Simulation summary

With a learned potential, on a structure that the potential relaxed and DFT didn't, we obtain for BaZn2As2O8 (space group R-3) a MLIP-relaxed volume (no DFT relaxation) of 12.82 A^3/atom, a ΔEf with both energy and relaxation from an ML potential instead of DFT of -2.034 eV atom⁻¹ and a ΔE_MLIP vs. competing phases (MLIP-relaxed, not DFT-relaxed) of 11 meV/atom. When BaZn2As2O8 (P21/c) is measured, the volume is 15.90 Å³/atom (diffraction).
With HSE06, as a correction to r2SCAN+U+rVV10, we obtain for the (0001) surface of MnScReO7 (space group P-3) a HSE06 depth of the valence band maximum below the vacuum level of 9.09 eV and an EA (HSE06, most stable surface) of 5.14 eV.